Simulation summary

GGA-PBEsol gives rhombohedral Na<sub>2</sub>LiWO<sub>3</sub>F<sub>3</sub> (R3) a cell volume per atom of 12.5 Å^3/atom.

r²SCAN gives AuCu2GeTe4 (I-42m) (+2% biaxial strain in the (001) plane) a cell volume per atom of 27.7 Å^3/atom.

r²SCAN gives orthorhombic La<sub>4</sub>PtO<sub>8</sub> (Cmmm) (at 6 GPa) a cell volume per atom of 13.9 Å^3/atom.

r²SCAN gives wurtzite MgTe (P6<sub>3</sub>mc) (-4.5% uniaxial strain along [11-20]) a cell volume per atom of 33.1 Å^3/atom. Experiment gives unstrained MgTe (P63mc) a volume of 32.42 Å³/atom (diffraction).

r²SCAN+D3(BJ) predicts that FeN3O3Br (P63mc) (at 2 GPa) has a cell volume per atom of 15.5 Å^3/atom.

PET-OMAD-S (machine-learned potential) gives K2AgRhCl6 (Fm-3m) a cell volume per atom of 24.2 Å^3/atom.

optB88-vdW gives tetragonal Ca<sub>3</sub>PClBr<sub>2</sub> (P4/mmm) a cell volume per atom of 27.9 Å^3/atom.

GGA-PBEsol predicts that trigonal RuRh (P-3m1) (+1% uniaxial strain along [11-20]) has a cell volume per atom of 13.5 Å^3/atom.